[LDA+U] perovskite InCrO3, (001) surface, 7.7 Å slab (remark: not the ground state): E_vac − E_VBM = 5.62 eV
[PBEsol] Be6Cd2Zn4Te11Br in P3m1, pair in the far arrangement (remark: doubtful): calculated largest energy gap near the Fermi level = 0.552 eV
[r2SCAN] ordered SrMg0.5Zn0.5 in Fm-3m, point defect Ag_Mg, 1 of 8 replaced: DOS within ~0.4 eV of EF = 0.770 states/eV per atom
[TASK] Fr2ThI6 in P-3m1, (10-10) surface, 7.3 Å slab: electron affinity (EA) = 1.94 eV
[PBEsol] ScInSe2 in R-3m: calculated VBM–CBM gap = 0.00 eV
[PBEsol] Al3GaSb3As in R3m: calculated largest energy gap near the Fermi level = 0.284 eV, calculated ε(lowest unoccupied) − ε(highest occupied) = 0.284 eV
[r2SCAN+D3(BJ)-ATM+SOC] CaMgAg4Au in I-4m2: E_form = -0.27 eV per atom
[WC] Ca2Pd3AuSi4 in P-4m2, point defect In_Au, 1 of 4 replaced (remark: doubtful: it includes the strain energy of another functional's geometry): substitution energy = 0.95 eV
[r2SCAN] TiNbMo4Ru2 in R-3m, (10-10) surface, 3.8 Å film: work function φ = 3.91 eV
[PBEsol] Hf5Ga2C3 in C2/m, point defect v_Ga[0], 30-atom simulation cell: DOS within ~0.4 eV of EF = 0.349 states/eV per atom
[MACE-MPA-0 (machine-learned potential)] Cd3B2O6 in P-1, point defect v_O[0] (site 3 of 6), 44-atom supercell, referenced to the pure elements: ΔEf = 4.27 eV
[r2SCAN] V6IrAu in Pm-3, point defect Ir_Au[0], 32-atom simulation cell: mean outward relaxation of the nearest neighbours around the defect = -0.043 Å, maximum host-atom displacement Δr_max = 0.043 Å
[LDA] CaMg2S3 in P-3m1, (11-20) surface, 9.4 Å film: calculated VBM–CBM gap = 1.74 eV
[r2SCAN] Ti4NiAl7 in Immm: mean atomic volume = 15.2 Å3/atom
[HSEsol] AgBS2 in C2/c, (001) surface, 4.6 Å film: electron affinity (EA) = 3.53 eV
[LDA] SnAsSe3 in R3m, 2D slab, number of layers: 1: DOS within ~0.2 eV of EF = 0.529 states/eV per atom
[HSE06] BaGdO3 in R-3c, (10-10) surface, 3.6 Å slab: magnetization M = 1.20 μ_B/atom
[HISS] Ru2CoNi3Al6 in P3m1, point defect v_Ni[0] (site 1 of 3), 36-atom simulation cell: DOS within ~0.4 eV of EF = 0.285 states/eV per atom
[HSE06] CoPtNi2 in I-4m2, (100) surface, 7.2 Å slab (remark: doubtful: the run may have ended in a false, metastable or unconverged electronic or spin state): magnetization M = 1.16 μ_B/atom
[PBEsol] Hf2Ti2C3N in R-3m (remark: without LO-TO splitting): highest optical phonon frequency at Γ = 709 cm⁻¹
[HISS+SOC] Ga5AlP4As2 in Cm, (010) surface, 5.8 Å slab: calculated Eg (direct) = 1.446 eV
[HSE06] Ti2VFe in P4/mmm: DOS within ~0.2 eV of EF = 0.799 states/eV per atom, mean Fermi velocity ⟨vF⟩ = 4.043 10⁵ m/s
[EAM (force field)] Ta3Mo in C2/m, (100) surface, 4.6 Å slab: surface energy γ = 2.06 J m⁻²
[rVV10] MgBi2O6 in P42/mnm, Au substituting for Mg, 1 in 4: calculated ε(lowest unoccupied) − ε(highest occupied) = 0.000 eV
[PBEsol] Cu2BeGeSe3Te in Cm: mean atomic volume = 21.2 Å3/atom
[HSE06] TlCu3Se2 in C2/m, (110) surface, 11.1 Å slab: calculated Eg (direct) = 1.744 eV
[r2SCAN] Pb4CdS3Se2 in R3m, (11-20) surface, 6.2 Å film (remark: doubtful: the cell's symmetry or starting geometry may have kept it from a lower structure): calculated VBM–CBM gap = 0.83 eV
[r2SCAN] chromium monogermanide, slab cut parallel to the (10-10) plane, roughly 12 Å in thickness, outermost Ge sites occupied by Pb (remark: doubtful): magnetization M = 0.60 μ_B/atom
[PBEsol] Ta2W3Mo2, slab cut parallel to the (10-11) plane, about 11 Å thick, orientation given in the ordered crystal's axes, with titanium in place of the outermost tantalum: work function φ = 3.77 eV
[PBEsol] zircon dysprosium vanadate: mean atomic volume = 13.2 Å3/atom; vs experiment: volume = 13.34 Å³/atom (diffraction)
[HSE06] LaRu2Sb2, slab cut parallel to the (101) plane, slab thickness of about 8 Å, surface indexed in the ordered cell: work function φ = 4.53 eV
[HSE06] zinc-blende CdS in F-43m, Sc substituting for Cd, 1 in 16 (remark: doubtful: it includes the strain energy of another functional's geometry): substitution energy = -1.51 eV